Computed values

Calculations on Cu (space group Fm-3m) (-1% uniaxial strain along [110]) with r²SCAN+D3(BJ) yield a calculated band-gap energy of 0.00 eV. Experimentally, unstrained Cu (Fm-3m) has a band gap of 0 eV (a metal, no gap).
Calculations on CuW2Ta2 (space group No. 12) (on the lattice of Ta2W2Mo) with HSE yield a calculated band-gap energy of 0.00 eV.
Calculations on LaNiAl3 (space group I-4m2) with HSE yield a calculated band-gap energy of 0.00 eV.
With HSE, we obtain for Cu2Pd (space group No. 12) (at 4 GPa) a calculated band-gap energy of 0.00 eV.
Calculations on TiZr2HfN4 (space group No. 187) with HSE yield a calculated band-gap energy of 0.00 eV.
With DD-r²SCANH, we obtain for MgZn3O4 (space group P-43m) (at 6 GPa) a calculated band-gap energy of 4.02 eV. In experiments on Mg0.25Zn0.75O (alloy, wurtzite, P63mc), the band gap is 3.8 eV (film, 300 K, optical absorption).
With r²SCAN+D3(BJ), we obtain for hcp Ar (space group No. 194) (at 2 GPa) a calculated band-gap energy of 9.93 eV. Measurements on Ar (solid, Fm-3m) at ambient pressure find a band gap of 14.16 eV (4.2 K, exciton absorption series limit).
With GGA-PBEsol, we obtain for AlGaN2 (space group No. 122) (+1.6% biaxial strain in the (100) plane) a calculated band-gap energy of 2.67 eV.